Simulation summary

Sc5Sb4Te (space group I4/m) by PBEsol => density of states N(E) averaged over approximately EF ± 0.2 eV 0.278 states/eV per atom
Nb4NiGa (space group P4/mcc), neutral vacant Ga site (VGa), 24-atom host supercell, chemical potentials taken from the elemental phases by PBEsol => E_f 3.16 eV
alpha-NiMoO4, Co incorporated on the Mo sublattice (CoMo) (site 2 of 2), 1 out of 4 by r²SCAN+rVV10 => net spin magnetization integrated over the cell 11 μ_B, highest spin moment of any atom 2.342 μ_B
Mg12AuIn3 (space group P4/mmm) by r²SCAN+SOC => density of states N(E) averaged over approximately EF ± 0.4 eV 0.400 states/eV per atom
HfPd8Al2 (space group Immm) by MS-B86bl (remark: doubtful: it includes the strain energy of another functional's geometry) => ΔHf -0.77 eV per atom
RhPt2Ga2 (space group P-3m1), (10-11) surface plane, 8.8 Å thin film by HSE06 => density of states N(E) averaged over approximately EF ± 0.2 eV 0.322 states/eV per atom
BaIrIn4 (space group Pmma) by r2SCAN => ΔHf -0.48 eV per atom
Zr2SnWS6Se2 (space group Cm) by PET-MAD-S 1.6 (machine-learned potential) (remark: doubtful: it includes the strain energy of another functional's geometry) => ΔH_mix relative to ZrSnS3Se (Pm) and ZrWS3Se (Pm) 5.254 meV atom⁻¹
CrNi4 (space group I4/m), (110) surface, 11.7 Å film by SevenNet-0 (machine-learned potential) => surface formation energy 2.28 J/m2
BaSrRu2Te2O12 (space group C2) by r²SCAN+rVV10 (remark: doubtful) => average electron effective mass 3.39 m₀
BaCu2O2 (space group I4_1/amd), Zr incorporated on the Cu sublattice (ZrCu), 1 out of 12 by PET-OMat-S (machine-learned potential) => substitution energy E_sub -0.04 eV
Zr4Ru7Si6 (space group Im-3m), neutral vacant Ru site (VRu) (12-fold site), 34-atom host supercell, chemical potentials taken from the elemental phases by PBEsol => E_f 1.96 eV
MgLa2MnO6 (space group R-3), (11-20) surface, 11.0 Å film by HISS => electron affinity (EA) 3.76 eV
YSnSe2O (space group P4/nmm), neutral Se on the Sn site (SeSn), 30-atom host supercell, chemical potentials taken from the elemental phases by HSE06+D3(BJ) (remark: doubtful: it includes the strain energy of another functional's geometry) => E_f 1.76 eV
GeSiO4 (space group Pc) by r2SCAN => average electron effective mass 0.59 m₀
Cu2GeS2Se (space group Imm2), (010) surface plane, 5.6 Å thin film by HSE06 (remark: doubtful: it includes the strain energy of another functional's geometry) => surface formation energy 0.31 J/m2
Y2Ga2Se (space group R-3m), (11-20) surface plane, 6.1 Å thin film by PBEsol => surface formation energy 1.30 J/m2
Y6Bi5Te (space group C2/m), (010) surface plane, 6.6 Å thin film by LDA => workfunction 3.69 eV
CuAl2AsSe2 (space group I-4m2), (100) surface plane, 3.9 Å thin film by r2SCAN => surface formation energy 0.52 J/m2
Ga2SiSe (space group I-42d) by HSE06 => incompressibility 63 GPa
Sr3Bi2 (space group R-3) by PBEsol => ΔHf -0.94 eV per atom
Ba2MgGa7 (space group P-4m2) by r2SCAN => lattice parameter a 4.549 Å, unit-cell parameter c 11.09 Å
PdSe6I2 (space group P-1), two-dimensional crystal, 1-layer slab by r²SCAN+D3(BJ) => electron affinity (EA) 4.51 eV
Cu2ZnGeS2Se2 (space group Pmn21), I substituting for S (site 1 of 2), 12.5% I by HSE06 => theoretical largest gap near EF 0.946 eV, theoretical gap between the highest occupied and lowest unoccupied levels 0.000 eV [experiment: Cu2ZnGeS2Se2 (alloy, I-4): band gap 1.69 eV (film, external quantum efficiency edge)]
Zr3Ir2NiZnAl2 (space group Amm2), (010) surface, 18.3 Å film by BEEF-vdW => density of states N(E) averaged over approximately EF ± 0.2 eV 0.696 states/eV per atom
PtSeTe (space group P3m1), (11-20) surface plane, 9.9 Å thin film by LDA => workfunction 5.04 eV
L12 TaCo3, Pd incorporated on the Ta sublattice (PdTa), 1 out of 8 by r2SCAN => density of states N(E) averaged over approximately EF ± 0.4 eV 0.706 states/eV per atom, electron spin polarization in an energy window around EF -81.71 %, net spin magnetization integrated over the cell 19 μ_B, highest spin moment of any atom 1.224 μ_B
BaPd2Sn2 (space group P4/nmm), (100) surface plane, 7.1 Å thin film by r²SCAN+D3(BJ)-ATM => surface formation energy 0.94 J/m2
AgCdInSe3 (space group Cm), (010) surface plane, 4.3 Å thin film by PBEsol+D3(BJ) => ionization energy 5.41 eV
Ti6HfCN6 (space group R3m), O substituting for N (site 6 of 6), 16.7% O by r2SCAN => density of states N(E) averaged over approximately EF ± 0.4 eV 0.417 states/eV per atom
BaH4O2Br2 (space group C2/c), (001) surface, 15.2 Å film by HSE06 => surface formation energy 0.15 J/m2
Cu4ZrS4 (space group I-42m), (001) surface, 10.7 Å film by r2SCAN => electron affinity (EA) 4.63 eV